Calculated properties

Formula  Space group  System  Theory  Remark  Result  experiment
zinc-blende BN  -  -  PET-OMat-S (machine-learned potential)  doubtful: it includes the strain energy of another functional's geometry  energy of formation -1.27 eV/atom  formation enthalpy -266.9 kJ/mol (powder, 298.15 K, fluorine bomb calorimetry)
HfMoSTe3  P3m1  -  r²SCAN+rVV10  -  density of states within about 0.2 eV of the Fermi level 0.256 states/eV per atom  -
vacancy-ordered double perovskite Cs2SnCl6  -  -  PBEsol+D3(BJ)  -  mean electron mass 0.55 m_e  -
ordered PbSe0.5Te0.5  R-3m  -0.5% isotropic strain within the (0001) plane  DFT-PBE  -  energy relative to the unstrained cell 0.364 meV/atom; mean in-plane stress, positive in tension -0.321 GPa  -
rhombohedral Bi2Se3  -  -  PET-OMAD-S+D3(BJ) (machine-learned potential)  -  volume 26.6 Å³/atom  volume 28.38 Å³/atom (diffraction)
Ti2 Zr1  P6/mmm  (0001)-plane biaxial strain: +1.5%, cell clamped out of plane  DFT-PBEsol  -  density of states within about 0.2 eV of the Fermi level 1.105 states/eV per atom; mean Fermi velocity 2.371 10⁵ m/s; energy relative to the unstrained cell 4.854 meV/atom; mean in-plane stress, positive in tension 3.810 GPa  -
AuInSe2  P3m1  -  DFT-r2SCAN  doubtful  mean Fermi velocity 3.901 10⁵ m/s  -
In1 N1  -  -  PBE0  -  computed band gap 1.19 eV  band gap 0.69 eV (wurtzite, 0 K)
Au4 F1 N1  P-43m  5 GPa  PET-MAD-S 1.6 (machine-learned potential)  -  lowest optical phonon at the zone centre (negative if imaginary) 15.88 cm⁻¹  -
I2 Mg1  -  2D sheet, uniaxially strained in-plane by +1.6%, normal to a shortest lattice vector  MS2  without LO-TO splitting  top optical phonon 285 cm-1  -
Al1 As1 Ga1 N1  Pmm2  [100] axis strained uniaxially by +1.5%  DFT (LDA)  -  computed band gap 0.00 eV  -
Mg3Zn2O5  R-3m  -4.5% biaxial strain in the (0001) plane  DFT (LDA)  -  hole mass (harmonic mean over directions) 1.110 m_e  -
B6 N5 P1  R32  -  rVV10  -  lattice constant a 4.581 Å; lattice constant c 20.83 Å; density 2.182 g/cm³; mean distance to the nearest neighbour 1.504 Å  -
SiO2  P6222  +0.5% biaxial strain in the (0001) plane  non-SCC DFTB (tight binding)  -  energy relative to the unstrained cell 0.282 meV/atom; mean in-plane stress, positive in tension 0.694 GPa  -
ordered Cd0.5Zn0.5S  P3m1  -  PET-OMAD-S (machine-learned potential)  -  volume 21.9 Å³/atom  -
Na1 Sb1 Zn1  P4/nmm  -  DFT-PBE  -  volume 25.1 Å³/atom  volume 24.61 Å³/atom (diffraction)